First-principles data

At the HISS level, H4MnSb3NS6 (#146) shows a magnetic moment per atom of 0.3 μ_B/atom.
According to vdW-DF-C09, Sr2CuNiO3Se (P4/nmm) has a magnetic moment per atom of 0.1 μ_B/atom.
At the DFT (PBEsol) level, Mn3Fe2Co (Pm) shows a magnetic moment per atom of 1.4 μ_B/atom.
According to DFT (r2SCAN), AlFe2Sc2 (#71) has a magnetic moment per atom of 0.6 μ_B/atom.
At the DFT (r2SCAN) level, Ni8Pt2Pd (#12) shows a magnetic moment per atom of 0.7 μ_B/atom.
At the DFT (r2SCAN) level, Cu2Ce2O2TeS (#74) shows a magnetic moment per atom of 0.2 μ_B/atom.
According to DFT (r2SCAN), CrCu2SiSe4 (#31) (+3.6% biaxial (100) strain at constant perpendicular cell length) has a magnetic moment per atom of 0.5 μ_B/atom.
According to PBEsol+U, Al4Nb2Gd (#139) has a magnetic moment per atom of 1.0 μ_B/atom.
According to DFT (PBEsol), Ru2InYO7 (#74) (remark: not the ground state) has a magnetic moment per atom of 0.2 μ_B/atom.
At the hybrid DFT (HSE06) level, MnCdAl2 (I4/mmm) (remark: not the ground state) shows a magnetic moment per atom of 1.0 μ_B/atom.
At the optPBE-vdW level, L12 GaFe3 (uniaxial strain ∥ [111]: +1.5%, transverse dimensions constant) shows a magnetic moment per atom of 1.7 μ_B/atom.
At the WC level, Sc3CoIn2 (P4/mmm) (at 15 GPa) shows a magnetic moment per atom of 0.0 μ_B/atom.
At the GAM level, ZnFe6Ge (#123) shows a magnetic moment per atom of 1.9 μ_B/atom.
At the hybrid DFT (HSE06) level, V2CrIr9 (P4/mmm) shows a magnetic moment per atom of 0.2 μ_B/atom.
At the vdW-DF-cx level, TiNb3S4Se4 (P3m1) (at 6 GPa) shows a magnetic moment per atom of 0.0 μ_B/atom.
According to AM05, SnAu2Mn (#225) has a magnetic moment per atom of 1.0 μ_B/atom.
According to DFT (r2SCAN), Sr2MnNbO6 (Fm-3m) (started as Fm-3m) has a magnetic moment per atom of 0.4 μ_B/atom.
At the DFT (PBEsol) level, BaY2FeO6 (R-3) shows a magnetic moment per atom of 0.2 μ_B/atom.
At the TM level, KTiTe2 (R3m) (on the lattice of KZrTe2) shows a magnetic moment per atom of 0.2 μ_B/atom.
As measured, unstrained PtCo (P4/mmm) has a net moment of 1.2 μB/atom. At the DFT (r2SCAN) level, L10 PtCo (-0.75% (001) biaxial strain) shows a magnetic moment per atom of 1.2 μ_B/atom.
At the r2SCAN+rVV10 level, Zn4Pt5Ni (#123) shows a magnetic moment per atom of 0.1 μ_B/atom.
At the hybrid DFT (HSE06) level, Fe3V (#223) (remark: doubtful) shows a magnetic moment per atom of 1.4 μ_B/atom.
At the r2SCAN-L level, CrNi6Sb (P4/mmm) (+1.6% uniaxial strain along [110]) shows a magnetic moment per atom of 0.3 μ_B/atom.
According to hybrid DFT (HSE06), Magnéli phase V8O15 (uniaxial strain ∥ [010]: +2.25%, transverse dimensions constant) has a magnetic moment per atom of 0.4 μ_B/atom.